DFT (r2SCAN) predicts that As4 Cd1 Ga2 Ge1 (I-42m) (at the lattice parameters of CdGa2SnAs4) (remark: without LO-TO splitting) has a top optical phonon of 244 cm⁻¹. DFT (r2SCAN) predicts that ordered SrSe0.8Te0.2 (Immm) (+2.4% uniaxial deformation along [001]) has a volume of 32.6 Å³ per atom. DFT (PBEsol) predicts that ordered Cd0.5Zn0.5GeBi2 (I-4) ((001)-plane biaxial strain: -1.5%) (remark: without LO-TO splitting) has a top optical phonon of 188 cm⁻¹. rSCAN gives K1 Li1 Se1 (P4/nmm) an energy of formation of -1.39 eV per atom. DFT (PBEsol) predicts that Si1 Sn2 Ti3 Zr3 (P-62m) (remark: doubtful) has a resistivity from phonons at 300 K (in the basal plane) of 88.52 μΩ cm, a resistivity from phonons at 300 K (along c) of 25.40 μΩ cm, an electron-phonon coupling constant λ of 0.186 and an electrons' mean free path at 300 K of 6.417 nm. DFT (r2SCAN) predicts that S2 Se2 Sn1 W1 (R3m) (remark: doubtful: it includes the strain energy of another functional's geometry) has an energy of formation of -0.34 eV per atom. DFT (PBEsol) gives Ga3 Ni2 Sr1 (P6/mmm) (remark: without LO-TO splitting) a top optical phonon of 243 cm⁻¹. MS-PBEl gives KCaI3 (R-3) an energy of formation of -1.68 eV per atom. DFT (PBEsol) predicts that Ru5PdSi4 (P4/mmm) has a bulk modulus of 265 GPa. PET-OMat-S (machine-learned potential) gives Cd5S2Te3 (R3m) a shear modulus (Hill average) of 13.89 GPa, a Young's modulus (Hill average) of 37.30 GPa, an elastic constant C11 of 62.10 GPa, an elastic constant C12 of 29.41 GPa, an elastic constant C13 of 25.80 GPa and an elastic constant C33 of 69.30 GPa. r2SCAN+rVV10 predicts that Hf1 Se6 Ta1 Ti1 (P3m1) (remark: without LO-TO splitting) has a top optical phonon of 306 cm⁻¹. DFT (PBEsol) predicts that PtAgCu (I4mm) (remark: without LO-TO splitting) has a top optical phonon of 221 cm⁻¹. hybrid DFT (HSE06) gives indium orthotantalate (Cmmm) ((001)-plane biaxial strain: +1.5%) a longest distance from In to its first shell of neighbours of 2.277 Å and a strain normal to the (001) plane of -0.830 %. MACE-MPA-0+D3(BJ) (machine-learned potential) gives Al2 O6 Sn1 Zn1 (P-3m1) ((0001)-plane biaxial strain: +0.8%) a volume of 11.2 Å³ per atom. rVV10 gives Hf1 S1 Se1 (P3m1) a calculated band gap of 0.34 eV. DFT (r2SCAN) predicts that CsCl-type KH (Pm-3m) (+2.4% biaxial strain in the (001) plane, other dimensions held) has a mean electronic relative permittivity of 2.862, a long-wavelength refractive index (mean over directions) of 1.692 and a birefringence (extraordinary less ordinary index) of -0.008. Experiment gives unstrained KH (Fm-3m) a refractive index of 1.453 (at 589 nm, 298 K). DFT (r2SCAN) gives lanthanum scandium oxide (R-3) a volume of 14.4 Å³ per atom. When LaScO3 (Pnma) is measured, the volume is 13.31 Å³/atom (diffraction). hybrid DFT (HSE06) predicts that Br1 C1 Ca2 I1 N2 (Cm) has a calculated smallest direct gap of 4.879 eV. DFT (r2SCAN) gives trirutile zinc tantalate a calculated band gap of 3.45 eV. When ZnTa2O6 (Pbcn) is measured, the band gap is 4.36 eV. EAM (force field) gives Mg1 Ti5 (P-6m2) (at a pressure of 10 GPa) a volume of 17.0 Å³ per atom. LAK predicts that Zr2MgIn (Pmmm) (on the lattice of Zr2ZnIn) has a calculated band gap of 0.00 eV. MACE-MPA-0 (machine-learned potential) gives VNiAs (P-62m) an elastic constant C44 of 86.60 GPa, a Poisson's ratio (Hill average) of 0.299, a longitudinal speed of sound in a polycrystal of 5.877 km/s, a transverse speed of sound in a polycrystal of 3.146 km/s and an elastic Debye temperature of 444.1 K. hybrid DFT (HSE06) gives Ba1 Bi1 Ni1 O6 (P312) (remark: doubtful: the run may have ended in a false, metastable or unconverged electronic or spin state) a lowest optical phonon at the zone centre (negative if imaginary) of -1284 cm⁻¹. r2SCANh+SOC predicts that ordered Rb0.5K0.5ZnP (P-3m1) has a volume of 25.1 Å³ per atom.